Simulation summary

Formula; Space group; System; experiment; Method; Remark; Result
LiHF2; R-3m; -; -; DFT-PBE; -; volume 8.9 Å³ per atom
Cs2NaLaCl6; Fm-3m, #225; cell parameters taken from Cs2NaInCl6; -; DFT-PBEsol; without LO-TO splitting; highest zone-center phonon frequency 319 cm⁻¹
Li3Zr2Ir3B; R3m; -1.5% uniaxial strain along [0001]; -; DFT-PBEsol; -; theoretical band gap 0.00 eV
Sc2AlN3; I4/mmm, #139; -1.2% (110) biaxial strain; -; PET-OMat-S+D3(BJ) (machine-learned potential); -; "energy relative to the unstrained cell 4.608 meV/atom; mean in-plane stress, positive in tension -6.098 GPa"
CrMoN2; P6_3/mmc, #194; -; -; AM05; doubtful; density of states within about 0.2 eV of the Fermi level 0.593 states/eV per atom
Hg3Se2; P-42_1m, #113; -; -; r2SCAN+rVV10; doubtful: it includes the strain energy of another functional's geometry; formation energy -0.01 eV per atom
Ag3Sb; P-6m2; -1% biaxial strain in the (0001) plane; unstrained Ag3Sb (Pmm2): volume = 18.93 Å³/atom (diffraction); vdW-DF2; -; volume 23.4 Å³ per atom
Co3IrSi8; C2/m, #12; -; -; DFT-PBEsol; -; volume 13.1 Å³ per atom